Computed values

Crystal	Symmetry	Functional	Formation energy [eV per atom]	experiment
Al₂LaRh₃	P6/mmm	r²SCAN	-1.0	-
Be₂Cl₈CsV	R3̄	r²SCAN+U+rVV10	-1.7	-
Rh₅TiZr₄	P4/mmm	r²SCAN	-0.8	-
LaMgRbSe₃	Cmcm	r²SCAN+rVV10	-1.8	-
HfS₆SnU	P3̄1c	r²SCAN+rVV10	-1.2	-
FeBeSi	Fdd2	r²SCAN	-0.3	-
Pt₇Sc	Fm3̄m	r²SCAN	-0.6	-
C19H15F3N2	P-1	r²SCAN+rVV10	-0.2	-
LiMn₃O₁₀Ti₂	P1	r²SCAN+U	-2.4	-
EuFO₄S	Pnma	r²SCAN	-2.5	-
YScZn2Sn2	P63/mmc	r²SCAN	-0.6	-
AgCl₉Ni₂Rb₃	P3̄m1	r²SCAN+U	-1.4	-
Li₅PuSe₄	Immm	r²SCAN	-1.5	-
Br₂HLaO	P2₁/m	r²SCAN+rVV10	-2.2	-
potassium tetrabromomercurate(II)	Pbam	r²SCAN+rVV10	-1.4	K2HgBr4 (phase not stated): formation enthalpy -963.6 kJ/mol
CuRuZn₃	Cmcm	r²SCAN	-0.1	-
CaIn₂Sn	P4/mmm	r²SCAN	-0.4	-
CRu₂Sc₂Si₂	C2/m	r²SCAN	-0.8	-
NaAuGa3	I4mm	r²SCAN	-0.2	-
Al₃Ga₇	P1̄	r²SCAN	0.1	-
Mg₈Ni	I4/mmm	r²SCAN	0.0	-
Se₄Te₂W₃	P3m1	r²SCAN+rVV10	-0.4	-
BCrMo	Pnma	r²SCAN	-0.3	-
Ca₁₄Si₁₉	R3̄c	r²SCAN	-0.5	formation enthalpy -1465 kJ/mol (powder, 298 K, Knudsen effusion mass spectrometry and microbalance)